* Pd2ZrSr in P4/mmm, no. 123, (001) in-plane biaxial strain of -0.5%: MN12-SX calculated energy band gap 0.00 eV
* Al4Li3Sr2Si in P-4m2, no. 115: DFT-r2SCAN E_form -0.15 eV/atom
* InLi2Pt in P4/mmm, no. 123: DFT-PBEsol bulk modulus B 68 GPa
* Sr3Ba3P3ICl2 in Cm, no. 8: HSE12 min. optical phonon freq. at Γ (imag. as negative) 55.44 cm⁻¹
* Zn3CdSe4 in P-4m2, no. 115, (110) in-plane biaxial strain of +0.75%: DFT-r2SCAN calculated energy band gap 1.48 eV [experiment: Zn3CdSe4 (alloy, F-43m): band gap = 2.46 eV (film, 15 K, photoluminescence)]
* Sn2CuIrMg4 in P-6m2, no. 187: LAK density of electronic states g(E) within roughly 0.2 eV on either side of the Fermi level 0.228 states/eV per atom
* TiSe in P63/mmc, +1% uniaxial strain along [0001], other dimensions held: DFT-r2SCAN min. optical phonon freq. at Γ (imag. as negative) 166.9 cm⁻¹
* Al2GaCo in Cmcm, no. 63: DFT-HSE06 V/N 13.9 Å³ per atom
* ZnMg3Se4 in R-3m, no. 166: PET-OMAD-S (machine-learned potential) Voigt–Reuss–Hill shear modulus 37.44 GPa, E_VRH 94.57 GPa, stiffness matrix element C11 115.4 GPa, stiffness matrix element C12 43.74 GPa, stiffness matrix element C13 40.24 GPa, stiffness matrix element C33 118.8 GPa
* SnMn2CdO6 in R3, no. 146: N12-SX calculated energy band gap 1.94 eV
* hR24-WB3: DFT-HSE06 (remark: without LO-TO splitting) ω_max(Γ) 1000 cm⁻¹
* Mo4C in I41/amd, no. 141: LAK density of electronic states g(E) within roughly 0.2 eV on either side of the Fermi level 0.669 states/eV per atom
* Mg2SrS3 in P-3m1, no. 164: DFT-r2SCAN D_calc 3.119 g/cm³, mean distance to the closest neighbouring atom 2.697 Å, lattice parameter a 3.871 Å, c lattice constant 9.536 Å, mean distance between the strontium site and the 6 closest atoms 2.924 Å
* Co8RhNi in P4/m, no. 83: r²SCAN+rVV10 magnetic moment 1.66 μB per atom
* α-O in C2/m, at 3 GPa: rev-vdW-DF2 min. optical phonon freq. at Γ (imag. as negative) 47.40 cm⁻¹
* PbAuCl3 in Pm, no. 6, with the lattice vectors of AgPbCl3: DFT-r2SCAN mean distance to the closest neighbouring atom 2.404 Å, mean distance between the gold site and the 5 closest atoms 3.105 Å
* Sc3Rb3TeSe5 in Cm, no. 8: r²SCAN+D3(BJ)-ATM E_form -1.81 eV/atom
* Fe7Al2 in P-3m1, +3.6% biaxial strain in the (0001) plane: DFT-HSE06 V/N 13.6 Å³ per atom
* ZnIrBa2N in P4/mmm, no. 123, -1% uniaxial deformation along [110]: DFT-HSE06 density of electronic states g(E) within roughly 0.2 eV on either side of the Fermi level 0.421 states/eV per atom, strain energy 0.218 meV/atom, longitudinal stress in uniaxial tension (+) or compression (−) -0.375 GPa
* Pd2CaAsP3 in Imm2, no. 44, ε_biax = +2.4% in the (001) plane, all other strains zero: DFT-r2SCAN mean distance to the closest neighbouring atom 2.405 Å, distance from palladium to the closest atom in its first coordination shell 2.387 Å, maximum first-shell Pd–neighbour separation r_max 2.835 Å
* CsRbS in P4/nmm, no. 129: DFT-HSE06 calculated energy band gap 2.83 eV
* In2YNaCl6 in R3, no. 146: DFT-HSE06 stiffness matrix element C13 9.23 GPa, stiffness matrix element C33 16.65 GPa, stiffness matrix element C44 7.20 GPa, ν_VRH 0.316, longitudinal wave velocity of the polycrystalline aggregate 2.752 km/s, polycrystalline shear wave velocity 1.429 km/s
* AgEu4As in Cmmm, no. 65: DFT (LDA) spin polarization ratio near the Fermi energy 52.30 %, maximum spin magnetic moment on a single atom 6.838 Bohr magnetons
* Ag4SiGeSe2S4 in Cm, no. 8: DFT-r2SCAN D_calc 4.916 g/cm³, mean distance to the closest neighbouring atom 2.303 Å, lattice parameter a 7.196 Å, b lattice parameter 11.81 Å, c lattice constant 7.199 Å, lattice angle β of the conventional cell 115.4 deg
* YRuP in P-62m: DFT-PBEsol phonon-limited basal-plane resistivity at 300 K 191.4 uOhm cm, λ_ep 0.310, electronic MFP λ_e (T = 300 K) 7.373 nm
* B4P2AsSb in Pmm2, at 10 GPa: PET-OMAD-S (machine-learned potential) average lattice thermal conductivity at 300 K 185.0 W/mK, average lattice thermal conductivity of the isotopically pure crystal at 300 K 210.9 W/mK
* Sn2CuAu2Co in Immm, no. 71, ε = +1.5% along [100], all other strain components zero: PET-OMat-S (machine-learned potential) (remark: not the ground state; without LO-TO splitting) ω_max(Γ) 178 cm⁻¹
* NbAs in P4/nmm, on the lattice of HfAs: DFT-HSE06 density of electronic states g(E) within roughly 0.2 eV on either side of the Fermi level 0.612 states/eV per atom, Fermi-surface average of v_F 5.293 10⁵ m/s
* Co2CaSi2 in I4/mmm, no. 139, ε_biax = +2.4% in the (001) plane, all other strains zero: DFT-r2SCAN min. optical phonon freq. at Γ (imag. as negative) 198.5 cm⁻¹
* AlInS3 in Cc, no. 9: PET-MAD-S 1.6 (machine-learned potential) V/N 24.4 Å³ per atom
* Ga2CaO4 in Fd-3m, no. 227: BEEF-vdW E_form -2.19 eV/atom
* Pd3Hf in Pm-3m, no. 221: DFT (LDA) (remark: without LO-TO splitting) ω_max(Γ) 212 cm⁻¹